Compound; Symmetry; System; experiment; Functional; Bulk modulus B0 [GPa]
C2MoTa3; No. 156; -; -; r²SCAN; 274
white tin (tin); -; -; bulk modulus 53 GPa; PET-OMAD-S (machine-learned potential); 54
lead sulfide (PbS); No. 225; on the lattice of PbSe; unstrained PbS (Fm-3m): bulk modulus 52.9 GPa; PET-OMAD-S (machine-learned potential); 37
AlB2-type yttrium diboride; -; at 8 GPa; -; PET-OMAD-S (machine-learned potential); 179
YCd; Pm-3m; -; -; GGA-PBEsol; 64
GeRu2Si; No. 123; -; -; GGA-PBEsol; 255
BrClRb2; No. 123; -; -; GGA-PBE; 13
magnesium silicide (Mg2Si); No. 225; +1.5% uniaxial strain along [001]; unstrained Mg2Si (Fm-3m): bulk modulus 55 GPa; GGA-PBEsol; 54
silver iodide (AgI); No. 216; -; bulk modulus 24.3 GPa (cubic ZnS type, mean cation polyhedral modulus, equals crystal's by symmetry); PET-OMAD-S (machine-learned potential); 32
AlGaP2; No. 115; -; -; GGA-PBEsol; 86
Cu3Ga2InO6; No. 12; -; -; GGA-PBEsol; 154
Al3CuPt; No. 156; -; -; PET-OMat-S (machine-learned potential); 122
Lu; P63/mmc; -; bulk modulus 47.6 GPa (hcp); GGA-PBEsol; 50
CuLi2Sn; No. 216; -; -; GGA-PBEsol; 59
cubic gallium antimonide; -; +1.2% biaxial strain in the (001) plane; unstrained GaSb (F-43m): bulk modulus 57 GPa; GGA-PBEsol; 49
AgNi2Sn; No. 225; -; -; MACE-MPA-0 (machine-learned potential); 132
zinc blende germanium carbide; -; -; -; PET-OMAD-S (machine-learned potential); 177
L12 Al3Lu; No. 221; -; -; r²SCAN; 88
CaCu5-type Cu5Y; No. 191; -; -; GGA-PBEsol; 126
bcc niobium; -; -; bulk modulus 171 GPa (bcc); GGA-PBEsol; 184
L12 LaTl3; -; -; -; GGA-PBEsol; 54
Al2GeMgN4; No. 82; -; -; PET-OMAD-S (machine-learned potential); 176
half-Heusler AlLiSi; -; -; -; PET-OMAD-S (machine-learned potential); 67
Al2InN3; No. 156; -; -; GGA-PBEsol; 173